monoclinic Cd3PbS4 (Cm, No. 8) ((100) biaxial strain, ε = +3%) was studied in mTASK, where its computed bandgap energy equals 2.3 eV.
monoclinic WO3 (P21/c) (+1% uniaxial strain along [010]) was studied in GGA-PBEsol (remark: doubtful: the cells may differ in a second way, such as a distortion that only some of them made, so their differences needn't come from the stated change), where its lowest Γ-point phonon frequency excluding acoustic modes (imaginary reported as negative) equals 29.38 1/cm.
Ba2AgAs (R-3m) was studied in GGA-PBEsol, where its V/N equals 38 Å^3/atom.
Within PBEsol+SOC, monoclinic AuNi4 (C2/m, No. 12) is found to have a density of states N(E) averaged over approximately E_F ± 0.4 eV of 1.464 states/eV per atom, a maximum spin magnetic moment on a single atom of 0.664 Bohr magnetons and a max. abs. orbital moment on a single atom of 0.057 Bohr magnetons.
rhombohedral GaIn4P2Sb3 (R3m, No. 160) ((0001) plane strained biaxially by +2.4%, remaining dimensions unchanged) was studied in HSE06 hybrid DFT, where its energy relative to the unstrained structure equals 13.09 meV/atom and its mean in-plane stress (negative in compression) equals 2.761 GPa.
Ni2Zn2Ge (P-3m1) was studied in PET-OMat-S (machine-learned potential), where its bulk modulus B_0 equals 122 GPa.
BaAuSi3 (I4mm) was studied in SevenNet-0 (machine-learned potential), where its lowest Γ-point phonon frequency excluding acoustic modes (imaginary reported as negative) equals 52.05 1/cm.
rhombohedral SrLi4As2 (R-3m, No. 166) was studied in PET-OMat-S (machine-learned potential) (remark: without LO-TO splitting), where its highest phonon wavenumber at q = 0 (without LO–TO splitting) equals 415 1/cm.
tetragonal Cu6NiRh (P4/mmm, No. 123) was studied in GGA-PBEsol, where its intrinsic resistivity at 300 K equals 7 micro-ohm cm.
Within GGA-PBEsol, tetragonal NiRhTi2 (P4/mmm, No. 123) is found to have a computed bandgap energy of 0.0 eV.
Ti3Pt3Ge2Sn (I-4m2) was studied in mBJ (remark: doubtful), where its CBM effective mass equals 0.66 m_e.
Within GGA-PBEsol, stannite Cu2ZnSiTe4 (I-42m) (at 6 GPa) is found to have a computed bandgap energy of 0.3 eV. When Cu2ZnSiTe4 (stannite, I-42m) at ambient pressure is measured, the band gap is 1.47 eV (300 K, direct).
rhombohedral VScN2 (R-3m, No. 166) was studied in LAK, where its computed bandgap energy equals 0.0 eV.
Within MACE-MPA-0 (machine-learned potential), CaGa2O4 (Cmcm) is found to have a bulk modulus B_0 of 159 GPa.
Within BLYP, WTiN (C2/m) (remark: doubtful: it includes the strain energy of another functional's geometry) is found to have a ΔH_f of -0.6 eV/atom.
trigonal Al3CuRu2 (P3m1, No. 156) (fixed Ag2CuAl3 cell) was studied in r2SCAN meta-GGA (remark: doubtful), where its ρ_0 × λ (∥ c) equals 83.29 10⁻¹⁶ Ω m².
tetragonal RuNb2 (I4/mmm, No. 139) was studied in r2SCAN meta-GGA, where its ΔH_f equals -0.2 eV/atom.
trigonal Sn2GeSi9 (P3m1, No. 156) was studied in AM05, where its V/N equals 22 Å^3/atom.
Within SCAN, cubic Ti2CuRu (Fm-3m, No. 225) is found to have a computed bandgap energy of 0.0 eV.
cubic MoMgSrCdO6 (F-43m, No. 216) was studied in r2SCAN meta-GGA (remark: doubtful), where its direction-averaged optical dielectric constant equals 5.504 and its directionally averaged long-wavelength refractive index equals 2.346.
Within GGA-PBEsol, trigonal YSi2Ge2 (P-3m1, No. 164) is found to have a ρ_0 × λ (∥ c) of 15.27 10⁻¹⁶ Ω m².
Within r2SCAN+rVV10+SOC, rhombohedral In4PAsSb2 (R3m, No. 160) (at 2 GPa) is found to have a V/N of 30 Å^3/atom.
trigonal GeP (P-3m1, No. 164) was studied in HSE06+D3(BJ), where its computed bandgap energy equals 0.0 eV. As measured, GeP (C2/m) has a band gap of 0.9 eV.
tetragonal IrO2 (P42/mnm, No. 136) was studied in HSEsol+SOC, where its density of states N(E) averaged over approximately E_F ± 0.2 eV equals 0.248 states/eV per atom.
Within GGA-PBEsol, tetragonal NiIr3Si2 (P-4m2, No. 115) is found to have an intrinsic resistivity at 300 K of 8 micro-ohm cm.
Within r2SCAN meta-GGA, PdPt2Sb2 (R-3m) (+1% uniaxial strain along [1-100]) (remark: without LO-TO splitting) is found to have a highest phonon wavenumber at q = 0 (without LO–TO splitting) of 179 1/cm.
Within r2SCAN meta-GGA, orthorhombic AlZn2 (Cmmm, No. 65) (remark: without LO-TO splitting) is found to have a highest phonon wavenumber at q = 0 (without LO–TO splitting) of 267 1/cm.
Within GGA-PBEsol, Rb4TeSeS4 (Cm) (on the lattice of Cs4TeSeS4) is found to have a lowest Γ-point phonon frequency excluding acoustic modes (imaginary reported as negative) of 36.18 1/cm.
trigonal In2Ni2Co (P3m1, No. 156) was studied in PBEsol+DMFT, where its largest local d moment surviving at long times in the paramagnet equals 0.580 Bohr magnetons, its max. instantaneous d moment equals 1.484 Bohr magnetons and its QP mass enhancement equals 1.904.
Within HSE06 hybrid DFT, MgInCl3 (Pm-3m) is found to have a computed bandgap energy of 4.4 eV.
monoclinic AlGaIn3P5 (Cm, No. 8) (at 2 GPa) was studied in rev-vdW-DF2, where its V/N equals 23 Å^3/atom.
Within HISS, tetragonal InB3P4 (P-4m2, No. 115) is found to have a computed lowest direct bandgap of 0.997 eV.